* IrSi in Pm-3m, on the lattice of CoSi: MACE-MPA-0 (machine-learned potential) (remark: without LO-TO splitting) highest-frequency Γ mode without LO–TO splitting 348 cm^-1
* Y3TlZnP4 in P-43m: r²SCAN (remark: without LO-TO splitting) highest-frequency Γ mode without LO–TO splitting 307 cm^-1
* Li5AgCl6 in P-3m1, -4.5% uniaxial strain along [1-100], other dimensions held: HSE06@PBE calculated electronic band gap 5.0 eV
* Ga5InN6 in P3m1: r²SCAN (remark: doubtful) mean high-frequency relative permittivity 6.104, directionally averaged long-wavelength refractive index 2.471
* MoSeTe in P-6m2, +3% [11-20]/[0001] shear strain: LDA+SOC calculated electronic band gap 0.4 eV
* MoZr2N3 in P-3m1: LDA (VWN) electronic DOS in a window of about ±0.2 eV centered on the Fermi energy 0.490 states/eV per atom
* SiO2 in C2221: r²SCAN cell volume per atom 15 Å^3/atom; vs experimental value: volume = 15.08 Å³/atom (diffraction)
* GaTe, sheet: PET-MAD-S 1.6 (machine-learned potential) (remark: without LO-TO splitting) highest-frequency Γ mode without LO–TO splitting 289 cm^-1
* NaLaHf2O6 in P4/mmm: MACE-MPA-0 (machine-learned potential) VRH shear modulus G 79.45 GPa, VRH Young's modulus 206.8 GPa, elastic tensor component C11 318.4 GPa, elastic tensor component C12 79.97 GPa, elastic tensor component C13 108.8 GPa, elastic tensor component C33 331.4 GPa
* AsTe in Fm-3m, under uniaxial strain of +1.6% in the [111] direction: PBE+D3 (remark: doubtful) electronic DOS in a window of about ±0.2 eV centered on the Fermi energy 0.561 states/eV per atom, mean Fermi speed 14.46 10⁵ m/s
* Sc2Ti2O7 in Fd-3m: r²SCAN effective mass of electrons 1.21 m₀
* CdPb6Se2Te5 in R3m: GGA-PBE ΔEf -0.3 eV/atom